DFT results

Q: What does PBEsol give for the point defect Ti_Al⁰ in rhombohedral HfTi₅AlC₃ in R3m, rhombohedral (40-atom cell)?
A: The density of states within about 0.4 eV of the Fermi level is 0.613 states/eV per atom.

Q: What does HSE06 give for the point defect Cd_Cu in rhombohedral CuInGe₂O₆ in R3, rhombohedral (1 in 4)?
A: The density of states within about 0.4 eV of the Fermi level is 0.032 states/eV per atom.

Task: estimate the HSE06 result for Cd2Mg3ZnS6 in Pm (remark: doubtful: it includes the strain energy of another functional's geometry).
Answer: energy of mixing from CdZn2S3 and CdMg2S3 in the R3m structure 2.522 meV/atom

Q: What does rev-vdW-DF2 give for a sheet of rhombohedral NbBSe in R3̄m, rhombohedral (1 layer)?
A: The cleavage energy is 0.36 J/m2.

Task: estimate the r²SCAN result for monoclinic MgAu₈Ga₂ in C2/m, monoclinic.
Answer: density of states within about 0.4 eV of the Fermi level 0.249 states/eV per atom

Q: What does PBEsol give for a neutral Ni-on-Pd antisite (site 3 of 3) in Pd3NiSi4 in Pm (32-atom cell, from the pure elements)?
A: The formation energy is 0.19 eV.

Q: What does DD-r²SCANH give for monoclinic MgCd₂Zn₂O₅ in Cm, monoclinic?
A: The computed widest gap near the Fermi level is 2.585 eV and the computed gap between filled and empty levels is 2.585 eV.

Task: estimate the r²SCAN+SOC result for the point defect Pt_Au⁰ in monoclinic Sr₃Pt₇Au₂ in C2/m, monoclinic (36-atom cell, from the pure elements) (remark: doubtful: it includes the strain energy of another functional's geometry).
Answer: formation energy 0.00 eV

Task: estimate the PET-OMat-S (machine-learned potential) result for the point defect Nb_Ta⁰ (site 1 of 2) in triclinic HfTa₂Nb₅N₈ in P1, triclinic (32-atom cell, from the pure elements).
Answer: formation energy -0.01 eV

Q: What does r²SCAN give for the point defect Zr_Hf⁰ (site 1 of 2) in rhombohedral Hf₄Zr₃C₇ in R3̄m, rhombohedral (42-atom cell, from the pure elements)?
A: The formation energy is 0.16 eV.

Q: What does rVV10 give for a sheet of hexagonal MoTe₂ in P6̄m2, hexagonal (1 layer)?
A: The electron affinity is 3.98 eV.
In experiments on MoTe2 (P63/mmc), the electron affinity is 4.14 eV (film, 5.6 nm, UPS valence edge combined with the Tauc gap).

Q: What does OFR2 give for cubic TiVWMn in F4̄3m, cubic?
A: The computed band gap is 0.00 eV.

Task: estimate the r²SCAN result for the monoclinic MgCdSSe (010) surface in Pm, monoclinic (14.6 Å film).
Answer: ionization potential 6.31 eV

Task: estimate the PET-OMat-S (machine-learned potential) result for monoclinic Sc₄CNS₂ in P2/m, monoclinic.
Answer: volume 14.9 Å³/atom

Q: What does HSE03 give for the point defect Cl_C in hexagonal Nb₂CN in P6̄m2, hexagonal (1 in 8)?
A: The density of states within about 0.4 eV of the Fermi level is 0.296 states/eV per atom.

Q: What does PBEsol give for the point defect Ga_Si in trigonal Pd₃Ni₃GeSi₂ in P31m, trigonal (1 in 6)?
A: The lattice constant a is 6.147 Å, the lattice constant c is 3.494 Å, the mean distance from the doped site to its 9 nearest neighbours is 2.531 Å and the change in volume per atom is 0.715 %.